CsRbK2ZnP2 (space group R3m) by PBEsol (remark: doubtful) => static relative permittivity 8.8
MgAl₂Se₃S (space group #8) by r2SCAN => static relative permittivity 7.4
hexagonal perovskite Ba₅Ta₄O₁₅, under biaxial strain of +1% in the (0001) plane by PBEsol => static relative permittivity 47.8; vs measured: unstrained Ba5Ta4O15 (P-3m1): static permittivity 30.2 (powder, microwave dielectric resonator)
In3ScO6 (space group R-3), on the lattice of Y3ScO6 by r2SCAN+D3(BJ) => static relative permittivity 17.6
Ba2CdB2O6 (space group C2/m), +3% uniaxial strain along [010] by PBEsol => static relative permittivity 14.0
CsLuInF₇ (space group #38) by r2SCAN => static relative permittivity 7.2
AgSbF₆ (space group #148) by PBEsol => static relative permittivity 4.7
NaInSe₂ (space group #164), under biaxial strain of -3% in the (0001) plane by r2SCAN => static relative permittivity 13.8
gittinsite (CaZrSi₂O₇) by r2SCAN => static relative permittivity 11.1
ordered Mg₀.₂₅Zn₀.₇₅S₀.₂₅Te₀.₂₅Se₀.₅ (space group #25) by PBEsol (remark: doubtful) => static relative permittivity 9.9
pyrite-type GeN₂, +1.5% (001) biaxial strain, out-of-plane dimension fixed by r2SCAN+D3(BJ) => static relative permittivity 15.6
PbB₂ZrS₃O₃ (space group #1) by r2SCAN => static relative permittivity 17.3
baddeleyite-type NbNO, +1.5% (010) biaxial strain, out-of-plane dimension fixed by PBEsol => static relative permittivity 32.1
PbMgSSe (space group #12) by PBEsol (remark: doubtful) => static relative permittivity 40.9
CdMgS2 (space group Pmn21), +2.4% uniaxial strain along [001], other dimensions held by r2SCAN => static relative permittivity 7.7
Cs6Au4BrCl (space group I4/mmm) by r2SCAN => static relative permittivity 8.2
Ca₂MgS₃ (space group #164) by PBEsol => static relative permittivity 12.8
Zn₆SeS₅ (space group #157) by PBEsol => static relative permittivity 9.1
Li₃MoO₃F₃ (space group #146), under biaxial strain of +1% in the (0001) plane by r2SCAN => static relative permittivity 10.2
rhombohedral Ca₃SiO₅ (space group #160), +1% [0001] uniaxial strain by PBEsol => static relative permittivity 10.4
Li2Ga2Se3Te (space group C2), +1% biaxial strain in the (010) plane by r2SCAN => static relative permittivity 8.5
Li₂ZnBrCl₃ (space group #8) by r2SCAN => static relative permittivity 4.8
BaB₂SiSe₆ (space group #1) by PBEsol => static relative permittivity 12.0
MgCd4SeS4 (space group I-4) by PBEsol => static relative permittivity 9.3
Mg₂GeO₄ (space group #122) by r2SCAN+D3(BJ)-ATM => static relative permittivity 8.9
KZn₂AlS₄ (space group #121) by PBEsol => static relative permittivity 9.4
ordered Ge₀.₂₅Si₀.₇₅C (space group #115) by PBEsol => static relative permittivity 10.6
ordered AgBTe₀.₅SSe₀.₅ (space group #5), +3.6% (001) biaxial strain, out-of-plane dimension fixed by PBEsol => static relative permittivity 13.5
CaLaNS (space group R3m) by PBEsol => static relative permittivity 22.1
coesite (SiO₂), +1% (010) biaxial strain, out-of-plane dimension fixed by PBEsol => static relative permittivity 5.3; vs measured: unstrained SiO2 (phase not stated): static permittivity 3.9
ordered ZnS₀.₂₅Se₀.₅Te₀.₂₅ (space group #82) by r2SCAN => static relative permittivity 9.7
KP3 (space group I4/mcm) by r2SCAN+D3(BJ)-ATM => static relative permittivity 7.9